Calculated properties

| crystal | experimental value | functional | V/N [Å³/atom] |
|---|---|---|---|
| Cr3Si-type Mo₃Pt | volume 15.50 Å³/atom (diffraction) | r²SCAN | 15.5 |